Calculated properties

We ran MACE-MPA-0 (machine-learned potential) on tetragonal Co₂FeScC [P4/mmm] and found that its shear modulus (Hill average) is 74.04 GPa, its Young's modulus (Hill average) is 192.3 GPa, its elastic constant C11 is 268.9 GPa, its elastic constant C12 is 84.73 GPa, its elastic constant C13 is 105.0 GPa and its elastic constant C33 is 316.5 GPa. We ran HSE on trigonal Al₆NiCuTi₄ [P3̄m1] and found that its net magnetic moment is 0.38 μB per atom. We ran revTPSS on Si substituting for Ga (site 1 of 2) in Cs3GaP2 [P21/c] (1 in 8) and found that its net spin moment of the cell is 1 μB and its largest spin moment on one atom is 0.123 μB. When La4Y2PSb5 [P-1] is calculated with r²SCAN, the computed band gap is 0.00 eV. We ran PET-MAD-S 1.6 (machine-learned potential) on orthorhombic Cu₂SiS₂Se [Imm2] and found that its lowest optical phonon at the zone centre (negative if imaginary) is 69.90 cm⁻¹. We ran HSE06+D3 on monoclinic SnSSe [C2/c] and found that its computed smallest direct gap is 1.984 eV. When orthorhombic Ag₂La₃ [Fmmm] is calculated with r²SCAN, the volume is 29.6 Å³ per atom. When a free-standing 2D crystal of hexagonal SbSeCl [P6₃mc] (3 layers) is calculated with LDA (remark: doubtful), the electron affinity is 6.43 eV. Experimentally, GaMn2V (Fm-3m) has a volume of 14.15 Å³/atom (diffraction). When cubic GaMn₂V [Fm3̄m] is calculated with GGA-PBEsol (remark: doubtful), the volume is 11.8 Å³ per atom. When orthorhombic BiYO₂Se [Cmcm] is calculated with r2SCAN+rVV10, the volume is 17.7 Å³ per atom. When CsRbLa2O4 [P-6m2] is calculated with HSE, the computed band gap is 4.43 eV. We ran rev-vdW-DF2 on a free-standing 2D crystal of trigonal GeI₂ [P3̄m1] (4 layers) and found that its electron affinity is 4.00 eV. When a Bi-for-Cu substitution in tetragonal CuO [P4₂/mmc] (1 in 16) is calculated with SG4, the density of states within about 0.4 eV of the Fermi level is 0.553 states/eV per atom. When hexagonal HfNi₆Ge₄ [P6̄m2] is calculated with r²SCAN, the density of states within about 0.4 eV of the Fermi level is 0.480 states/eV per atom. When the (11-20) surface of Cd3ZnSTe3 [R3m] (11.0 Å film) is calculated with GGA-PBEsol, the computed band gap is 1.28 eV. We ran r2SCAN+rVV10 on a Ga-for-Al substitution in orthorhombic AlNi₃Co₃Nb [Amm2] (1 in 4) and found that its substitution energy is 0.63 eV. We ran r2SCANh on trigonal Nb₆Mg₃O₁₁ [P3̄m1] and found that its computed widest gap near the Fermi level is 1.159 eV and its computed gap between filled and empty levels is 1.159 eV. When TaPtGe [P21/m] is calculated with HSE, the bulk modulus is 202 GPa. We ran HSE on an Al-for-Sn substitution in monoclinic SnGe₆Se₃Te₄ [Cm] (1 in 4) (remark: doubtful: it includes the strain energy of another functional's geometry) and found that its substitution energy is 0.21 eV. When the neutral K vacancy in monoclinic CrK₂OF₅ [C2/c] (36-atom cell) is calculated with HSE, the net spin moment of the cell is 3 μB and the largest spin moment on one atom is 1.026 μB. In experiments on FeAsO4 (P21/c), the ordered moment is 4.01 μB (for Fe, 4.2 K, time-of-flight neutron powder diffraction). We ran r²SCAN on monoclinic FeAsO₄ [P2₁/c] (remark: not the ground state) and found that its largest spin moment on one atom is 3.973 μB. When CoGa2Al6 [P-62m] is calculated with PBEsol+DMFT, the largest lasting moment of a d shell in the paramagnet is 0.042 μB, the largest instantaneous moment of a d shell is 1.297 μB and the mass enhancement of the quasiparticles is 1.052. When the (311) surface plane of L12 Ru₃Nb (7.0 Å film) is calculated with r²SCAN, the mean distance to the nearest neighbour is 2.566 Å, the distance between the film's outermost nuclei is 5.540 Å and the shortest distance between two atoms is 2.498 Å. We ran r²SCAN on a (100)-cut slab of IrLaGeN (about 10 Å thick (on the ordered crystal's own axes), with Pd for the outermost Ir) and found that its density of states within about 0.2 eV of the Fermi level is 0.369 states/eV per atom.